{"compound": "Sc₂SnSb", "space_group": "No. 63", "method": "PBEsol", "remark": "without LO-TO splitting", "top zone-centre optical mode [1/cm]": 242}
{"compound": "Na2CdGeSe3Te", "space_group": "Cm", "method": "MACE-MPA-0 (machine-learned potential)", "remark": "without LO-TO splitting", "top zone-centre optical mode [1/cm]": 250}
{"compound": "Zr₂PtSi₂", "space_group": "No. 71", "method": "PBEsol", "remark": "without LO-TO splitting", "top zone-centre optical mode [1/cm]": 461}
{"compound": "PbZn₅S₄Te₂", "space_group": "No. 146", "method": "SevenNet-l3i5 (machine-learned potential)", "remark": "without LO-TO splitting", "top zone-centre optical mode [1/cm]": 280}
{"compound": "Sc₂OsPd", "space_group": "No. 123", "method": "HSE06", "remark": "without LO-TO splitting", "top zone-centre optical mode [1/cm]": 344}
{"compound": "CoAu₂Pd", "space_group": "No. 123", "method": "MACE-MPA-0 (machine-learned potential)", "remark": "without LO-TO splitting", "top zone-centre optical mode [1/cm]": 178}
{"compound": "rock-salt RbF", "space_group": "Fm-3m", "method": "PBEsol", "remark": "without LO-TO splitting", "top zone-centre optical mode [1/cm]": 148, "lab value": "highest zone-centre phonon 156 cm⁻¹ (far-infrared reflection)"}
{"compound": "SrMoSe₃", "space_group": "No. 221", "method": "HSE06", "remark": "without LO-TO splitting", "top zone-centre optical mode [1/cm]": 226}
{"compound": "TlGeBiI6", "space_group": "P312", "method": "PET-OMat-S+D3(BJ) (machine-learned potential)", "remark": "without LO-TO splitting", "top zone-centre optical mode [1/cm]": 139}
{"compound": "NbCoCu₄", "space_group": "No. 216", "method": "PET-OMat-S (machine-learned potential)", "remark": "without LO-TO splitting", "top zone-centre optical mode [1/cm]": 396}
{"compound": "Na2AlGaSSe3", "space_group": "P1", "method": "MACE-MPA-0 (machine-learned potential)", "remark": "without LO-TO splitting", "top zone-centre optical mode [1/cm]": 397}
{"compound": "Sc₂NbMo₃", "space_group": "No. 166", "method": "PET-MAD-S 1.6 (machine-learned potential)", "remark": "without LO-TO splitting", "top zone-centre optical mode [1/cm]": 287}